Task: estimate the HSE06 hybrid DFT result for the (10-10) Sc3AgIn2 surface (P-3m1, #164) (12.8 Å film).
Answer: work function φ 3.58 eV

Q: What does PET-OMat-S+D3(BJ) (machine-learned potential) give for Cd substituting for Lu in M'-LuTaO4 (P2/c) (1 in 4)?
A: The substitution energy is 8.51 eV.

Q: What does HISS give for W2TiSi2C5 (R3m, #160)?
A: The electronic DOS in a window of about ±0.4 eV centered on the Fermi energy is 0.262 states/eV per atom.

Q: What does TM give for YZrN2 (P4/mmm, #123) (remark: doubtful: it includes the strain energy of another functional's geometry)?
A: The formation energy per atom is -1.84 eV/atom.

Task: estimate the r2SCAN meta-GGA result for Ti2V3Ir (R-3m, #166).
Answer: calculated band gap 0.00 eV

Q: What does DFT (PBEsol) give for the (100) AgInGeO4 surface (I-4, #82) (5.4 Å film)?
A: The E_vac − E_VBM is 6.77 eV.

Q: What does OFR2 give for Cd at the Fe position in FeSi2 (iron disilicide) (P4/mmm, #123) (1 in 8)?
A: The electronic DOS in a window of about ±0.4 eV centered on the Fermi energy is 0.346 states/eV per atom, the spin polarization near the Fermi level is 42.66 %, the net spin magnetisation per cell is 3.779 μB and the maximum spin magnetic moment on a single atom is 0.725 μB.

Q: What does optPBE-vdW give for the (100) Ba2InO3F surface (P4/nmm, #129) (8.3 Å film)?
A: The E_vac − E_VBM is 4.48 eV.

Task: estimate the DFT (PBEsol) result for Fe at the Co position (next to 6 Co, 2 Ge and 3 Si) in Co7Ge3Si (P3m1, #156) (1 in 21).
Answer: substitution energy 0.26 eV

Task: estimate the HSE06 hybrid DFT result for Zn2WO4 (C2/c, #15).
Answer: calculated widest band gap in the vicinity of the Fermi level 1.881 eV and calculated HOMO-LUMO gap 1.881 eV

Task: estimate the r²SCAN+SOC result for BaSr2Ca4 (P3m1).
Answer: calculated band gap 0.00 eV

Task: estimate the r2SCAN meta-GGA result for Te at the S position in Cu3AsS4 (P-43m, #215) (1 in 16).
Answer: a-axis lattice constant 5.304 Å, average distance from the dopant site to its 4 nearest neighbors 2.541 Å and per-atom volume change ΔV/V0 2.702 %

Q: What does SevenNet-0+D3(BJ) (machine-learned potential) give for a neutral H interstitial defect in HfZrO4 (HZO) (I4_1/a, #88) (24-atom cell, from the pure elements)?
A: The formation energy E_f is 1.65 eV.

Task: estimate the TASK result for an ultrathin sheet of Y2CBr2 (R-3m, #166) (3 layers).
Answer: E_vac − E_VBM 5.90 eV

Task: estimate the rVV10 result for As at the S position (site 2 of 3) in Pt4S3Se4Te (P1, #1) (1 in 6).
Answer: substitution energy 0.27 eV

Q: What does OFR2 give for Sn at the Mn position (4-fold site) in LaMn7O12 (Im-3, #204) (1 in 14) (remark: doubtful: it includes the strain energy of another functional's geometry)?
A: The substitution energy is 1.86 eV.

Q: What does HSE06 hybrid DFT give for In at the Cd position (site 3 of 3) in Cd3HgZn4S8 (Pm, #6) (1 in 6) (remark: doubtful: the run may have ended in a false, metastable or unconverged electronic or spin state)?
A: The calculated widest band gap in the vicinity of the Fermi level is 1.885 eV.

Task: estimate the DFT (PBEsol) result for YbAgIn2 (Cmcm).
Answer: Hill shear modulus 31.84 GPa, Young's modulus E in the Hill approximation 81.75 GPa, maximum phonon frequency at Γ (simulation cell) 157.1 cm⁻¹, Poisson's ratio (Hill) 0.284, vL (polycrystal) 3.372 km/s and transverse sound velocity vt of the polycrystalline aggregate 1.852 km/s

Q: What does r2SCAN meta-GGA give for a neutral missing Fe atom (site 1 of 3) in Fe5Pt6Ni (Cmmm, #65) (36-atom cell)?
A: The average outward displacement of the defect's nearest neighbors is -0.028 Å and the displacement d_max of the most displaced host atom is 0.122 Å.

Task: estimate the r²SCAN+D3(BJ) result for Au at the Pt position (site 3 of 4) in Nb2Pt9Al (P4/mmm, #123) (1 in 18).
Answer: electronic DOS in a window of about ±0.4 eV centered on the Fermi energy 0.733 states/eV per atom

Task: estimate the r²SCAN+D3(BJ) result for Sb at the S position (site 1 of 6) in BiAs3S6 (P2_1/m, #11) (1 in 24).
Answer: a-axis lattice constant 11.26 Å, unit-cell parameter b 3.709 Å, lattice parameter c 11.62 Å, average distance from the dopant site to its 3 nearest neighbors 2.740 Å and per-atom volume change ΔV/V0 1.917 %

Q: What does DFT (PBEsol) give for MgBeSi2P4 (I-4, #82)?
A: The calculated band gap is 1.15 eV.

Q: What does GW (G0W0@r²SCAN) give for ilmenite-type lithium niobate?
A: The calculated widest band gap in the vicinity of the Fermi level is 5.994 eV and the calculated HOMO-LUMO gap is 5.994 eV.
Experiment gives LiNbO3 (trigonal, R3c) a band gap of 4.2 eV (single crystal).

Task: estimate the PBEsol+DMFT result for the (010) Nb3Pd surface (Cmmm, #65) (6.6 Å film).
Answer: maximum PM-phase persistent d-shell moment 0.241 μB, max. d-shell μ_inst 1.817 μB and effective mass enhancement 1.158

Q: What does HSE06 hybrid DFT give for the (001) surface of LiO (Pnma) (6.2 Å film)?
A: The calculated band gap is 3.92 eV.
In the lab, bulk LiO (P63/mmc) shows an optical gap of 3.0 eV (powder, 295 K, UV/Vis diffuse reflectance).

Task: estimate the B3LYP result for Ru at the Gd position (site 1 of 2) in cubic gadolinium oxide (1 in 16).
Answer: calculated HOMO-LUMO gap 2.583 eV, net spin magnetisation per cell 106 μB and maximum spin magnetic moment on a single atom 6.911 μB

Q: What does HSE06 hybrid DFT give for Sb at the Sn position (site 1 of 2) in Pb2Sn4S3Se3 (P2/m, #10) (1 in 8)?
A: The calculated HOMO-LUMO gap is 0.000 eV.

Q: What does HSE06 hybrid DFT give for the (11-20) Hf2PdNi3Al2 surface (P3m1, #156) (6.1 Å film)?
A: The work function φ is 4.36 eV.

Task: estimate the HSE06 hybrid DFT result for Cd at the Au position (site 1 of 2) in Ba4Au2AsP (P2/m, #10) (1 in 8).
Answer: calculated widest band gap in the vicinity of the Fermi level 0.935 eV and calculated HOMO-LUMO gap 0.000 eV

Q: What does DFT (PBEsol) give for the (10-10) La3RhAl3Sn2 surface (P-62m, #189) (19.3 Å film)?
A: The surface energy σ is 0.94 J/m^2.

Task: estimate the MACE-MPA-0 (machine-learned potential) result for the (11-20) Ba2PI surface (R-3m, #166) (9.4 Å film).
Answer: surface energy σ 0.49 J/m^2

Task: estimate the HSE06 hybrid DFT result for Rh substituting for Fe in FeAl2 (Fddd) (1 in 16) (remark: doubtful).
Answer: calculated HOMO-LUMO gap 0.000 eV, net spin magnetisation per cell 1 μB and maximum spin magnetic moment on a single atom 2.404 μB